Simulation summary

cubic Laves phase LaPt2
functional: AM05
magnetic moment per atom: 0.00 Bohr magnetons per atom

CsLu7Se11 [Cmce]
functional: optB88-vdW
calculated smallest direct band-gap energy Eg,dir: 1.58 eV

α-NiS
functional: vdW-DF-cx
formation energy from the elements: -0.37 eV atom⁻¹
lab value: formation enthalpy -92.8 kJ/mol (NiAs type, 298 K)

Ba3P3O10Cl [Pca2_1]
functional: vdW-DF3-opt2
volume: 16.5 Å³/atom
lab value: volume 16.64 Å³/atom (293 K, diffraction)

Sr2CuO2Cl2 [I4/mmm]
functional: r2SCAN+D4
volume: 17.5 Å³/atom
lab value: volume 17.63 Å³/atom (diffraction)

UO2 [Fm-3m]
functional: PBE+D3
bulk modulus K: 208 GPa
lab value: bulk modulus 210 GPa (angle-dispersive high-pressure XRD)

C40 NbSi2 [P6_222]
functional: PET-MAD (a learned potential that was trained on r2SCAN), at its own relaxed structure and not DFT's
formation energy from the elements: -0.53 eV atom⁻¹
lab value: formation enthalpy -138.2 kJ/mol

ZnTe [F-43m], on the r2SCAN+rVV10 structure
functional: r2SCAN+rVV10 with independent particles and HSE06's gap
high-frequency relative permittivity: 7.44
lab value: electronic permittivity 7.28 (sphalerite)

Rb3Ta2AsS11 [Cc]
functional: vdW-DF3-opt2
lattice parameter a: 14.447 angstrom
unit-cell edge length b: 12.728 angstrom
c-axis length: 9.546 angstrom
angle β between lattice vectors a and c: 99.31 °

Al2Mo3O12 [P21/c]
functional: r2SCAN+rVV10
volume: 14.5 Å³/atom

forsterite (Mg2SiO4) [Pnma]
functional: r2SCAN
volume: 10.3 Å³/atom
lab value: volume 10.37 Å³/atom (295 K, diffraction)

PbCrO4 [P2_1/c]
functional: MS2
formation energy from the elements: -1.62 eV atom⁻¹
lab value: formation enthalpy -930.9 kJ/mol (298.15 K)

Ca3WO6 [P21/c]
functional: vdW-DF-cx
calculated energy gap: 3.21 eV
lab value: band gap 3.6 eV (powder, diffuse reflectance)

KZn4(BO3)3 [P2/c], at the r2SCAN geometry
functional: DD-RSH-CAM with spin-orbit coupling
calculated energy gap: 7.31 eV

Ba2HgS5 [Pnma], geometry optimized at the r²SCAN+rVV10 level
functional: DD-r2SCANH with spin-orbit coupling
calculated smallest direct band-gap energy Eg,dir: 3.21 eV

orthorhombic LuFeO3 [Pnma]
functional: revPBE
formation energy from the elements: -2.23 eV atom⁻¹

chalcopyrite-type ZnGeP2, at the r2SCAN geometry
functional: G₀W₀@PBE
calculated smallest direct band-gap energy Eg,dir: 1.97 eV
lab value: smallest direct gap 2.37 eV (chalcopyrite, 300 K, A transition, pseudodirect material)

Mn3O4 [I4_1/amd]
functional: RPBE
modulus of elasticity in shear (isotropic): 40.6 GPa
Young's modulus of a randomly oriented polycrystal: 107 GPa
isotropic transverse contraction ratio: 0.320
elastic stiffness constant C11: 226 GPa
elastic stiffness constant C12: 71.2 GPa
elastic stiffness constant C13: 69.3 GPa

PdIn [Pm-3m]
functional: vdW-DF3-opt2
lattice parameter a: 3.273 angstrom
lab value: a = 3.25 Å (B2)

CrF2 [P2_1/c]
functional: r2SCAN0
formation energy from the elements: -3.08 eV atom⁻¹
lab value: formation enthalpy -780.7 kJ/mol, or -2.697 eV/atom (298.15 K, critical assessment of measured equilibria)

PdPb2 [I4/mcm]
functional: SCAN
formation energy from the elements: -0.18 eV atom⁻¹

V2GeC [P6_3/mmc]
functional: RPBE
formation energy from the elements: -0.46 eV atom⁻¹

Nb4AlC3 MAX phase
functional: revPBE+D3
bulk modulus K: 237 GPa

Tm2CdS4 [Fd-3m]
functional: PBEsol
volume: 23.9 Å³/atom

perovskite KNiF3
functional: RPBE
formation energy from the elements: -2.12 eV atom⁻¹

Cr2(SO4)3 [R-3]
functional: r2SCANh
calculated smallest direct band-gap energy Eg,dir: 4.38 eV

NH4Cl [P-43m]
functional: revPBE+D3
formation energy from the elements: -0.64 eV atom⁻¹
lab value: NH4Cl (solid, Pm-3m): formation enthalpy -315 kJ/mol

cubic SrCl2
functional: PBEsol
modulus of elasticity in shear (isotropic): 15.1 GPa
Young's modulus of a randomly oriented polycrystal: 40.1 GPa
isotropic transverse contraction ratio: 0.325
elastic stiffness constant C11: 73.3 GPa
elastic stiffness constant C12: 20.6 GPa
elastic stiffness constant C13: 20.6 GPa
lab value: shear modulus 16.1 GPa (fluorite), Poisson's ratio 0.313 (fluorite, 300 K, Hill average of single-crystal constants, pulse ultrasonic elastic constants), C11 68 GPa (fluorite, single crystal, 300 K, ultrasonic), C12 17.3 GPa (195 K, ultrasonic pulse echo)

CeNiC2 [Amm2]
functional: r2SCAN
formation energy from the elements: -0.34 eV atom⁻¹

ZrGeTe4 [Cmc21], on the r2SCAN+rVV10 structure
functional: evGW0
calculated smallest direct band-gap energy Eg,dir: 0.96 eV

InP
functional: r2SCAN
high-frequency relative permittivity: 9.73
lab value: electronic permittivity 9.61 (300 K)

zinc-blende HgSe [F-43m]
functional: LDA
remark: without LO-TO splitting
highest-frequency Γ mode without LO–TO splitting: 132 cm^-1
lab value: highest zone-centre phonon 132 cm⁻¹ (far-infrared reflectivity)